Computed values

MACE-MPA-0 (machine-learned potential) predicts that ζ-Nb4C3 (-1% strain applied along the [11-20] axis) (remark: doubtful: the cells may differ in a second way, such as a distortion that only some of them made, so their differences needn't come from the stated change) has a volume per atom of 13 A^3/atom.

GFN1-xTB (tight binding) predicts that ordered WS1.5Se0.5 [P3m1] ((0001) in-plane biaxial strain of +0.5%) has a volume per atom of 18 A^3/atom.

DFT-PBE gives SnSi [Pmma] a volume per atom of 28 A^3/atom.

DFT-r2SCAN predicts that InAlGaN3 [P3m1] has a volume per atom of 10 A^3/atom.

LDA+U gives TeMoO6 [Pm] a volume per atom of 11 A^3/atom.

PET-OMat-S (machine-learned potential) gives B8 FeO [P63/mmc] (+4.5% uniaxial strain along [11-20]) (remark: doubtful: it relaxed to a cell whose proportions differ from the given one's by over 8%) a volume per atom of 11 A^3/atom. Measurements on unstrained FeO (R-3m) find a volume of 10.07 Å³/atom (8 K, diffraction).

PET-OMAD-S (machine-learned potential) gives Li5PS4Cl2 [Amm2] (-0.5% biaxial strain in the (001) plane) a volume per atom of 18 A^3/atom.

rev-vdW-DF2 predicts that AlB3N4 [Imm2] (under 1.5 GPa) has a volume per atom of 10 A^3/atom.

DFT (LDA) predicts that 2H-germanium carbide (hexagonal wurtzite as starting point) has a volume per atom of 12 A^3/atom.

DFT-PBEsol gives SnHfO4 [P4/mmm] a volume per atom of 11 A^3/atom.

DFT-PBE predicts that LaBiCuS4 [I4mm] (at 15 GPa) has a volume per atom of 19 A^3/atom.

DFT-PBE predicts that NbNaS2 [P6_3/mmc] ((10-10) in-plane biaxial strain of +1.5%) has a volume per atom of 18 A^3/atom. In the lab, unstrained NbNaS2 (P63/mmc) shows a volume of 17.81 Å³/atom (diffraction).